Calculated properties

Q: What does a Pourbaix diagram (r2SCAN, with tabulated energies of ions and oxides) give for orthorhombic calcium palladium antimonide (Ca2Pd2Sb) [Immm, No. 71] (pH: 7)?
A: The energy above the Pourbaix hull at pH = 7 and E = 0 V is 1.45 eV/atom, the proportion of atoms other than O and H forming aqueous or gaseous species at 0 V and pH 7 is 40 % and the volume of oxygen-bearing solid decomposition products relative to the original volume at 0 V and pH 7 is 0.0.

Task: estimate the r2SCAN meta-GGA result for the point defect v_{O}⁰ in rhombohedral zirconium oxide (Zr3O2) [R-3c, No. 167] (O-rich limit).
Answer: defect formation energy 5.27 eV

Q: What does r2SCAN meta-GGA give for CsLa4Zn2GeAsO5 [P21/m]?
A: The net spin moment is 0.00 Bohr magnetons per atom.

Q: What does r2SCAN+U give for orthorhombic FeCrO5P [Pnma, No. 62]?
A: The E_f is -2.27 eV/atom.